Computed values

When Pd2Fe3Sb10 (P21212, #18) is calculated with r2SCAN+rVV10, the net magnetic moment is 0.00 μB/atom.

When AuMg (I41/amd, #141) is calculated with r²SCAN, the formation energy is -0.55 eV/atom.

We ran r²SCAN on Mn2Mo2NbC (P41212, #92) and found that its shear modulus is 105 GPa and its Young's modulus is 267 GPa.

When Mn3BeO4 (I-42m, #121) is calculated with r2SCAN+U, the net magnetic moment is 0.00 μB/atom.

We ran PET-MAD, harmonic, on a structure that the potential relaxed and DFT didn't on Mo3InN5 (P3m1, #156) and found that its lowest optical phonon at Γ (negative if imaginary) by a learned potential is 47 cm⁻¹, its highest phonon at Γ without the LO shift by a learned potential is 1059 cm⁻¹, its lowest phonon among the waves that double the cell (negative if imaginary) by a learned potential is 33 cm⁻¹, its most imaginary phonon (negative, or 0 if there is none) by a learned potential is 0 cm⁻¹, its top of the phonon spectrum by a learned potential is 1059 cm⁻¹ and its mean phonon frequency by a learned potential is 416 cm⁻¹.

When Li16FeTi6NbSi8O39(O2) (Pm) is calculated with r²SCAN, the bulk modulus is 108 GPa.

When CuLu2O4 (I4/mmm, #139) is calculated with a test of r2SCAN+U's magnetic order (no splitting calculated) (remark: not an altermagnet), the mean altermagnetic splitting in HSE06 is 0.000 eV.

When Mn4NbSi2 (P42/mnm, #136) is calculated with r²SCAN, the density is 6.53 g/cm³, the energy above competing phases is 146 meV/atom, the cohesive energy is 4.38 eV/atom and the states at Fermi level is 0.57 per eV per atom.

When Nb2Mn4Ga3C3 (Cmcm) is calculated with r²SCAN, the formation energy is -0.30 eV/atom.

When ZnBe2Si3N6 (Cm) is calculated with r²SCAN, the density is 3.86 g/cm³ and the cohesive energy is 5.52 eV/atom.

We ran r²SCAN on Ag4HfBa (Pmma, #51) and found that its volume is 24.6 Å³/atom.

We ran r²SCAN on Pt3Ni2 (P4132, #213) and found that its formation energy is -0.04 eV/atom.

We ran r2SCAN+rVV10 on K3SbTe4 (I-43m, #217) and found that its net magnetic moment is 0.00 μB/atom.

When AlTaWO7 (Cc) is calculated with r2SCAN+rVV10, the density is 7.92 g/cm³, the energy above competing phases is 53 meV/atom and the cohesive energy is 6.88 eV/atom.

We ran r²SCAN on HfCa3O5 (Pbca, #61) and found that its net magnetic moment is 0.00 μB/atom.

When NaBiO2 (Fdd2) is calculated with r2SCAN+rVV10, the formation energy is -1.49 eV/atom.

We ran PBEsol+DMFT at 600 K, paramagnetic on Nb2CoN3 (P-62m, #189) (double counting: following, bands: pbesol, kelvin: 600) and found that its paramagnet's gap by DMFT is 0.0 eV, its mass enhancement by DMFT is 2.00, its electronic heat capacity coefficient γ by DMFT, per formula unit is 14.4 mJ/(mol K²), its paramagnet's largest lasting local moment along one axis by DMFT is 0.70 μB and its largest instantaneous local moment along one axis by DMFT is 1.62 μB.

When InSc3N4 (P4mm, #99) is calculated with r²SCAN, the net magnetic moment is 0.00 μB/atom.

When CoOF (P21/m, #11) is calculated with r2SCAN+U+rVV10, the calculated band gap is 2.25 eV.

When PtO(SeO4) (P-1) is calculated with r2SCAN+rVV10, the net magnetic moment is 0.00 μB/atom.

We ran r²SCAN on GaMo3C2 (P63/mmc, #194) and found that its net magnetic moment is 0.00 μB/atom.

We ran GGA-PBEsol on Ga3PdV4 (P-4m2, #115) and found that its formation energy is -0.29 eV/atom.

We ran r²SCAN on Zn2GeN2 (Pm, #6) and found that its density is 6.26 g/cm³, its energy above competing phases is 50 meV/atom, its cohesive energy is 3.50 eV/atom and its states at Fermi level is 0.07 per eV per atom.

We ran r²SCAN on RuCu3O4 (P-1, #2) and found that its formation energy is -0.81 eV/atom.

We ran r²SCAN on Be2SiO4 (Pc, #7) and found that its bulk modulus is 144 GPa. Experimentally, Be2SiO4 (phenakite, R-3) has a bulk modulus of 208.6 GPa (298 K).

When V3SrSi2 (P4/mmm, #123) is calculated with r²SCAN, the largest atomic moment is 0.53 μB, the magnetisation is 0.00 T, the size of the spin polarisation at Fermi level is 0.00 % and the lead of parallel spins over the best other order is -4 meV per magnetic atom.

When CO2 (I-42d, #122) (compare: structure) is calculated with RPBE, the volume in RPBE is 8.08 Å³ per atom and the formation energy in RPBE is -0.675 eV per atom. In experiments on CO2 (Pa-3), the volume is 14.82 Å³/atom (150 K, diffraction).

We ran r2SCAN+U on Fe22Ni7O40 (P-1, #2) and found that its Young's modulus is 192 GPa.

We ran r²SCAN on the (10-11) surface of α-NiS (P63/mmc) and found that its ionization energy is 5.42 eV.

We ran r²SCAN on Ta2NdRbO6 (P-62c, #190) (remark: 4f moments left out) and found that its net magnetic moment is 0.00 μB/atom.

We ran r²SCAN on the (110) surface of CsIO3 (P21/m) (remark: perhaps lowered by a distortion) and found that its surface energy is 0.12 J/m2.

We ran r²SCAN on In2Ti4N5 (R-3m) and found that its formation energy is -1.40 eV/atom.